gupeiite (triiron silicide) by r²SCAN → electronic DOS in a window of about ±0.4 eV centered on the Fermi energy 0.734 states/eV per atom, spin polarization around the Fermi energy -42.21 %, largest local magnetic moment (spin contribution) 2.658 Bohr magnetons; vs experimental value: ordered moment 1.2 μB (for Fe)
Zn₃S₂Te [P6₃mc, #186] by optPBE-vdW (remark: doubtful: the gap is so narrow that the bands may be inverted) → m_e* 0.11 m_0
CrTiZrN₃ [I4mm, #107] by HSE → electronic DOS in a window of about ±0.4 eV centered on the Fermi energy 0.263 states/eV per atom, spin polarization around the Fermi energy -7.24 %, largest local magnetic moment (spin contribution) 2.827 Bohr magnetons
RhCu5 [Cmmm] by PET-MAD-S 1.6 (machine-learned potential) → atomic volume 11.9 Å³/atom
ordered ScHf₀.₇₅Zr₀.₂₅N₂ [R3̄m, #166] by SOGGA → electronic DOS in a window of about ±0.4 eV centered on the Fermi energy 0.227 states/eV per atom
AlSeO₄F [P1̄, #2], neutral Al-on-Se antisite, 28 atoms per supercell, pure elements as reference by MACE-MPA-0+D3(BJ) (machine-learned potential) (remark: doubtful) → defect formation energy -0.46 eV
Sr₃In₄Ga₂ [C2/m, #12], (010) surface, thickness t = 7.3 Å by r²SCAN+SOC (remark: doubtful: it includes the strain energy of another functional's geometry) → surface energy σ 0.75 J/m2
Sc₅Si₆ [P2/m, #10] by r²SCAN → electronic DOS in a window of about ±0.4 eV centered on the Fermi energy 0.413 states/eV per atom
IrPt₂S₆ [C2/m, #12], 2D sheet, 1 ML by r²SCAN+D3(BJ) → energy of cleavage 0.49 J/m2
PdAl, (110) film, about 10 Å thick by BLYP → electronic DOS in a window of about ±0.2 eV centered on the Fermi energy 0.423 states/eV per atom
Sn₂PtS₄Se₂, neutral Se-site vacancy (next to 1 Pt and 2 Sn) in a sheet, 27 atoms per supercell, pure elements as reference by SCAN+rVV10 (remark: doubtful: it includes the strain energy of another functional's geometry) → defect formation energy 1.82 eV
Ni5Ga2Sb [I4/mmm], (100) surface, 5.6 Å film by GGA-PBEsol → surface energy σ 1.65 J/m2
ordered Sc₀.₅Al₀.₅N [P2/m, #10], neutral H in an interstitial position, 24-atom supercell by HSE → calculated max. energy gap near E_F 1.804 eV, calculated energy gap between occupied and unoccupied states 0.000 eV
Ca₄Rh₃H₁₂ [Im3̄m, #229], F dopant on a H site (1-fold site), site fraction 1/24 by SevenNet-0 (machine-learned potential) → substitution energy E_sub -3.15 eV
Pt₅NiP [P4/mmm, #123], Zn dopant on a Ni site, site fraction 1/4 by GGA-PBEsol (remark: doubtful) → substitution energy E_sub -1.47 eV
Sn2Si9C [P3m1], neutral Si vacancy (site 1 of 9), 36-atom cell, from the pure elements by HSE (remark: doubtful: it includes the strain energy of another functional's geometry) → defect formation energy 1.31 eV